With rev-vdW-DF2, we obtain for CoFeSeTe (Pmm2, orthorhombic) (-1.5% isotropic strain within the (001) plane) a volume of 19.2 Å3/atom. Calculations on SnCs2BrClI4 (I4mm, tetragonal) (+3% isotropic strain within the (001) plane) with DFT (PBEsol) yield a volume of 41.4 Å3/atom. Calculations on Sn4Ge2Se3Te3 (P3m1, trigonal) with PET-OMat-S (machine-learned potential) yield a volume of 29.1 Å3/atom. Calculations on Ba2TiSnO6 (P4/mmm) (-0.8% biaxial strain in the (100) plane) with DFT (PBE) yield a volume of 13.8 Å3/atom. Calculations on VTiO4 (I41md, tetragonal) with DFT (PBE) yield a volume of 10.4 Å3/atom. With PET-OMat-S (machine-learned potential), we obtain for VAlAg4O6 (F222, orthorhombic) a volume of 12.5 Å3/atom. Calculations on α-Mg3Sb2 (-1.6% uniaxial strain parallel to [0001]) with PET-OMat-S (machine-learned potential) yield a volume of 26.3 Å3/atom. Experiment gives unstrained Mg3Sb2 (P-3m1) a volume of 26.18 Å³/atom (diffraction). With r2SCAN+D3(BJ), we obtain for GaS (P-6m2) (-1.5% biaxial strain in the (0001) plane) a volume of 21.2 Å3/atom. In the lab, unstrained GaS (P63/mmc) shows a volume of 21.57 Å³/atom (diffraction).